First-principles data

[PBE+D3(BJ)] trigonal ordered PtSe₁.₂₅Te₀.₇₅ (P3m1, no. 156), [1-100] axis strained uniaxially by +2%: DOS near EF (about ±0.4 eV) = 0.328 states/eV per atom, strain energy Es = 3.244 meV atom⁻¹, axial stress under uniaxial loading (tensile positive) = 2.509 GPa
[PBE] orthorhombic FeNbO₄ (Cmmm, no. 65), +2% equibiaxial strain in (001) (remark: not the ground state): theoretical band gap = 0.00 eV; vs experiment: unstrained FeNbO4 (phase not stated): optical gap = 2.05 eV (indirect, photoelectrolysis quantum efficiency)
[optB88-vdW] Al4P3As (Amm2): ΔEf = -0.71 eV per atom
[PBEsol] cubic Cu₂O (Pn-3m, no. 224), [110] axis strained uniaxially by +3%: density = 6.202 g/cm³, average distance from each atom to its closest neighbor = 1.840 Å, d_min(Cu–first shell) = 1.839 Å, longest Cu–neighbour distance in the first coordination sphere = 1.842 Å, average lateral strain = -1.507 %; vs experiment: unstrained Cu2O (cuprite, Pn-3m): density = 6.14 g/cm³ (298 K, specific gravity)
[HSE06@PBE] rhombohedral ordered CdS₀.₅Se₀.₅ (R3m, no. 160): theoretical lowest direct band-gap energy E_dir = 1.521 eV
[PBEsol] MgCdSeTe (P3m1) (remark: without LO-TO splitting): maximum zone-center phonon frequency (no LO-TO splitting) = 286 1/cm
[r²SCAN] orthorhombic HfSnS₄ (Cmmm, no. 65), -1.6% equibiaxial strain in (001): longest S–neighbour distance in the first coordination sphere = 2.606 Å, relative change in the (001) interplanar spacing = 1.331 %
[SevenNet-0 (machine-learned potential)] orthorhombic Li₂BeSiO₄ (C222₁, no. 20), -0.5% equibiaxial strain in (001): volume per atom = 9.3 Å^3/atom; vs experiment: unstrained Li2BeSiO4 (Pc): volume = 8.88 Å³/atom (diffraction)
[PBE] orthorhombic PbRuO₄ (Cmmm, no. 65): longest Pb–neighbour distance in the first coordination sphere = 2.278 Å
[PBE] trigonal ordered Cd₀.₅Hg₀.₅Te (P3m1, no. 156): volume per atom = 36.7 Å^3/atom
[SCAN] hexagonal ordered Si₀.₅Ge₀.₅ (P6₃/mmc, no. 194): average band velocity magnitude at EF = 12.05 10⁵ m/s, energy relative to the Cm phase = 427.0 meV atom⁻¹
[PBE] K2CdSiSe4 (I-4): a-axis length = 7.540 Å, lattice constant c = 8.773 Å, density = 3.559 g/cm³, average distance from each atom to its closest neighbor = 2.624 Å